{"formula": "CaCu5-type lanthanum pentanickel", "measured": "volume 14.42 Å³/atom (diffraction)", "xc": "DFT-PBEsol", "cell volume per atom [A^3/atom]": 13.7}
{"formula": "Ba2AuAg3Sn4", "sg": "P-4m2", "xc": "DFT-PBEsol", "cell volume per atom [A^3/atom]": 25.7}
{"formula": "SrLi₂SiTe₄", "sg": "I4̄2m, tetragonal", "xc": "DFT-r2SCAN", "cell volume per atom [A^3/atom]": 30.2}
{"formula": "MnPt₂Pd₈ intermetallic", "sg": "C2/m, monoclinic", "case": "non-spin-polarized", "xc": "DFT-r2SCAN", "cell volume per atom [A^3/atom]": 14.6}
{"formula": "Ti₂Co₄CuRh intermetallic", "sg": "P4/mmm, tetragonal", "xc": "PET-OMat-S (machine-learned potential)", "cell volume per atom [A^3/atom]": 12.1}
{"formula": "ordered In₀.₆₂₅Ga₀.₃₇₅Se", "sg": "Pm, monoclinic", "xc": "DFT-PBEsol", "cell volume per atom [A^3/atom]": 24.1}
{"formula": "RuIn₃ intermetallic", "sg": "P4₂/mnm, tetragonal", "case": "under biaxial strain of +1.5% in the (110) plane", "xc": "PET-MAD-S 1.6+D3(BJ) (machine-learned potential)", "cell volume per atom [A^3/atom]": 22.4}
{"formula": "MnPd2In", "sg": "I4/mmm", "xc": "DFT-PBEsol", "cell volume per atom [A^3/atom]": 15.5}
{"formula": "copper gallium tin selenide (CuGaSnSe₄)", "sg": "I4̄, tetragonal", "xc": "DFT-r2SCAN", "cell volume per atom [A^3/atom]": 25.1}
{"formula": "CsSnSbBr₆", "sg": "P312, trigonal", "xc": "PET-OMat-S (machine-learned potential)", "cell volume per atom [A^3/atom]": 45.2}
{"formula": "Cu2HgSnSe4", "sg": "I-4", "measured": "Cu2HgSnSe4 (I-42m): volume 24.25 Å³/atom (diffraction)", "xc": "GAM", "cell volume per atom [A^3/atom]": 27.4}
{"formula": "Ir₃AlCu₂ intermetallic", "sg": "P4mm, tetragonal", "xc": "BEEF-vdW", "cell volume per atom [A^3/atom]": 13.7}
{"formula": "VMo₂ intermetallic", "sg": "I4/mmm, tetragonal", "xc": "WC", "cell volume per atom [A^3/atom]": 14.6}
{"formula": "SOBr2", "sg": "P21/m", "xc": "r²SCAN+D3(BJ)", "cell volume per atom [A^3/atom]": 26.6}
{"formula": "CoIn₂ intermetallic", "sg": "Fddd, orthorhombic", "case": "uniaxial strain ε = -0.75% along [001]", "measured": "unstrained CoIn2 (Fddd): volume 18.46 Å³/atom (diffraction)", "xc": "DFT-r2SCAN", "cell volume per atom [A^3/atom]": 18.0}
{"formula": "CoPd3", "sg": "Cmmm", "xc": "DFT-PBEsol", "cell volume per atom [A^3/atom]": 13.7}
{"formula": "carbon disulphide (CS₂)", "sg": "P4₂/mnm, tetragonal", "case": "at 4 GPa", "xc": "r²SCAN+D3(BJ)", "cell volume per atom [A^3/atom]": 20.3}
{"formula": "rutile vanadium(IV) oxide", "sg": "P4₂/mnm, tetragonal", "case": "uniaxial strain ε = -1.2% along [110]", "measured": "unstrained VO2 (P42/mnm): volume 9.77 Å³/atom (diffraction)", "xc": "DFT-PBEsol", "cell volume per atom [A^3/atom]": 9.6}
{"formula": "C4H9NO4Se", "sg": "Pc", "xc": "rVV10", "cell volume per atom [A^3/atom]": 9.8}
{"formula": "titanium selenide (Ti₃Se)", "sg": "Cmcm, orthorhombic", "xc": "vdW-DF-cx", "cell volume per atom [A^3/atom]": 16.2}
{"formula": "magnesium indium nitride (Mg₂InN)", "sg": "R3̄m, rhombohedral", "xc": "DFT-HSE06", "cell volume per atom [A^3/atom]": 17.1}
{"formula": "CaIrPb₂ intermetallic", "sg": "Cmcm, orthorhombic", "xc": "r²SCAN+rVV10", "cell volume per atom [A^3/atom]": 23.8}
{"formula": "Cd₄ZnSTe₄", "sg": "R3m, rhombohedral", "xc": "r²SCAN+SOC", "cell volume per atom [A^3/atom]": 31.8}
{"formula": "niobium subcarbide (Nb₂C)", "sg": "Pnnm, orthorhombic", "xc": "PET-OMat-S (machine-learned potential)", "cell volume per atom [A^3/atom]": 14.2}
{"formula": "indium nitride (In₂N)", "sg": "P6₃mc, hexagonal", "xc": "PET-OMat-S (machine-learned potential)", "cell volume per atom [A^3/atom]": 18.2}
{"formula": "2H-tungsten disulphide", "sg": "P6₃/mmc, hexagonal", "measured": "volume 17.68 Å³/atom (diffraction)", "xc": "r²SCAN+D3(BJ)", "cell volume per atom [A^3/atom]": 18.0}
{"formula": "C₃₂H₂₂Br₂O₂", "sg": "P1̄, triclinic", "case": "at 2 GPa", "measured": "C32H22Br2O2 (P-1) at ambient pressure: volume 10.48 Å³/atom (153 K, diffraction)", "xc": "rVV10", "cell volume per atom [A^3/atom]": 9.1}
{"formula": "H₂TeNF₅", "sg": "P2₁, monoclinic", "case": "at 1.5 GPa", "measured": "H2TeNF5 (P21) at ambient pressure: volume 12.69 Å³/atom (160 K, diffraction)", "xc": "rev-vdW-DF2", "cell volume per atom [A^3/atom]": 11.3}
{"formula": "Ta₂NbIr₃Ga₃ intermetallic", "sg": "Amm2, orthorhombic", "xc": "DFT-PBEsol", "cell volume per atom [A^3/atom]": 15.3}
{"formula": "barium scandium aluminum oxide (Ba₃ScAlO₆)", "sg": "I4mm, tetragonal", "xc": "DFT-HSE06", "cell volume per atom [A^3/atom]": 15.8}
{"formula": "Li₇Cu intermetallic", "sg": "Fmmm, orthorhombic", "xc": "vdW-DF2", "cell volume per atom [A^3/atom]": 17.1}
{"formula": "Cs₃Rb₂CuBiSb", "sg": "R3m, rhombohedral", "xc": "CHGNet 0.3.0 (machine-learned potential)", "cell volume per atom [A^3/atom]": 43.2}